Task: estimate the r²SCAN result for Hf4S [P2/c].
Answer: volume 21.1 Å³ per atom

Task: estimate the r²SCAN result for K2MnCr2S6 (001) [Cm].
Answer: surface energy 0.37 J/m²

Task: estimate the r2SCAN+rVV10 result for CsCl-type TbBi (210) (remark: perhaps lowered by a distortion).
Answer: surface energy 0.71 J/m²

Task: estimate the phonons alone in r2SCAN, at 300 K result for Sc4AsSe3 [Pm-3m].
Answer: mean free path of electrons at 300 K in r2SCAN 4.1 nm

Q: What does r2SCAN+rVV10 give for CaGa2Ge2O8 [P-1]?
A: The volume is 13.9 Å³ per atom.

Q: What does a fit to the RPA's screening (on r2SCAN's bands) give for Sc4In2O9 [P-3c1]?
A: The inverse range of the screening is 1.43 Å⁻¹.

Q: What does anisotropic Eliashberg theory in r2SCAN give for La2Cu2Cd [Cmmm]?
A: The superconducting temperature by anisotropic Eliashberg theory in r2SCAN, with any correction for spin-orbit coupling is 2.6 K.

Q: What does r²SCAN give for D03 Ti3Nb?
A: The spin polarisation of the current, negative for the minority spin is 0.00 %, the lowest plasma frequency of any direction is 3.85 eV, the highest plasma frequency of any direction is 3.85 eV, the resistivity times mean free path is 11.3 10⁻¹⁶ Ω m², the resistivity times mean free path, along the best axis is 11.3 10⁻¹⁶ Ω m² and the resistivity times mean free path, along the worst axis is 11.3 10⁻¹⁶ Ω m².

Q: What does r2SCAN+rVV10 give for BaCaMgAs2 [Cmc21]?
A: The volume is 27.9 Å³ per atom.

Task: estimate the r²SCAN result for KBaTa2O6 [Fm-3m].
Answer: shear modulus 120 GPa and Young's modulus 301 GPa

Q: What does HSE06 with spin-orbit coupling where it matters, at 300 K give for Sc2In4O9 [P-3c1] (carriers: electrons)?
A: The density-of-states mass of the electrons in HSE06 is 0.33 mₑ.

Task: estimate the r²SCAN result for AlAsO4 [I-4].
Answer: shear modulus 19 GPa and Young's modulus 45 GPa

Q: What does r²SCAN give for KLaI4 [P2/c]?
A: The density is 3.76 g/cm³, the energy above competing phases is 47 meV/atom and the cohesive energy is 3.36 eV/atom.

Task: estimate the r2SCAN+rVV10 result for Mg3TeSe2 [Cc].
Answer: lattice thermal conductivity along a at 300 K by the Boltzmann equation in r2SCAN 10.02 W/(m K), lattice thermal conductivity along b at 300 K by the Boltzmann equation in r2SCAN 8.75 W/(m K), lattice thermal conductivity along c at 300 K by the Boltzmann equation in r2SCAN 10.27 W/(m K), free path beyond which half of the heat is carried at 300 K by the Boltzmann equation in r2SCAN 112.7 nm, mean lattice thermal conductivity with one isotope of each element at 300 K by the Boltzmann equation in r2SCAN 10.13 W/(m K) and share of the heat-carrying phonons' scattering that is by four-phonon collisions at 300 K by the Boltzmann equation in r2SCAN 13.8 %

Q: What does r2SCAN+rVV10 give for Al2SeS2 [I41md]?
A: The energy of formation is -1.15 eV per atom.

Task: estimate the r2SCANh result for In2BAs3O12 [P63/m].
Answer: calculated band gap 4.70 eV

Q: What does Boltzmann equation in r2SCAN give for Cu2HgSnSeS3 [Cm]?
A: The share of the lattice thermal conductivity that is tunnelling between modes at 300 K by the Boltzmann equation in r2SCAN is 5.08 % and the mean width of the phonons, as a share of their frequency, at 300 K by the Boltzmann equation in r2SCAN is 3.70 %.

Q: What does r²SCAN give for ScIn2 [Cmmm]?
A: The phonon-limited resistivity at 300 K along the best direction in r2SCAN, with any correction for spin-orbit coupling is 13.80 μΩ cm.

Task: estimate the r2SCAN+rVV10 result for InSb2Te [P-3m1].
Answer: density 5.93 g/cm³, energy above competing phases 27 meV/atom, cohesive energy 2.88 eV/atom and states at Fermi level 0.09 per eV per atom

Q: What does r²SCAN give for the (010) surface of CaZn3O4 [Cm]?
A: The ionization potential is 4.94 eV.

Task: estimate the r²SCAN result for TiGeO4 (100) [Cmmm].
Answer: surface energy 0.81 J/m²

Task: estimate the r2SCAN+rVV10 result for Ta2NbTe6 [C2/m].
Answer: density 8.42 g/cm³, energy above competing phases -5 meV/atom, cohesive energy 4.75 eV/atom and states at Fermi level 0.36 per eV per atom

Q: What does Boltzmann equation in r2SCAN+U give for Cu2CoSiO5 [C2/m]?
A: The share of the lattice thermal conductivity that is tunnelling between modes at 300 K by the Boltzmann equation in r2SCAN+U is 9.69 % and the mean width of the phonons, as a share of their frequency, in r2SCAN+U at 300 K is 3.4 %.

Q: What does HSE06+D3 give for Ga2SbSe4 [P4/nnc]?
A: The calculated band gap is 2.43 eV.

Task: estimate the Boltzmann equation in the hybrid HSE06 result for Cr2SnTeO8 [Cmmm] (temperature: 300) (remark: without scattering by spins).
Answer: mean lattice thermal conductivity at 300 K by the Boltzmann equation in HSE06 37.55 W/(m K), lattice thermal conductivity in its worst direction at 300 K by the Boltzmann equation in HSE06 26.38 W/(m K) and ratio of the best direction's lattice thermal conductivity to the worst's at 300 K by the Boltzmann equation in HSE06 1.90

Q: What does r²SCAN give for Pt6B (021) [C2/c]?
A: The work function is 5.45 eV.

Task: estimate the G₀W₀@r2SCAN result for Ni3Bi2Se2 [C2/m].
Answer: lifetime of electrons at 2 eV by G0W0 5.9 fs, inelastic mean free path of electrons at 2 eV by G0W0 2.3 nm, inelastic mean free path of electrons at 5 eV by G0W0 1.9 nm, lifetime of holes at 2 eV by G0W0 5.9 fs and inelastic mean free path of holes at 2 eV by G0W0 0.4 nm

Q: What does r2SCAN+rVV10 give for Sc3Te2S2 [C2/m]?
A: The net moment is 0.00 μB per atom.

Q: What does r²SCAN give for BaHfN2 [P4/nmm]?
A: The density is 7.97 g/cm³, the energy above competing phases is -115 meV/atom and the cohesive energy is 6.07 eV/atom.

Q: What does r²SCAN give for Pd6Ag3Ge [C2/m]?
A: The energy of formation is -0.19 eV per atom.

Task: estimate the r²SCAN result for Sr2PbO4 [Pbam].
Answer: energy of formation -2.27 eV per atom
Measurements on Sr2PbO4 (Pbam) find a formation enthalpy of -1565 kJ/mol, or -2.317 eV/atom (powder, 298.15 K, isoperibol solution calorimetry in 6M HCl).

Q: What does r²SCAN give for LaPtGeSi [Cmcm]?
A: The width of the hyperbolic range of photon energy is 0.00 eV, the chroma C* is 3, the lightness L* is 74, the redness a* is -1, the yellowness b* is 3 and the least plasma energy over polarisations is 3.30 eV.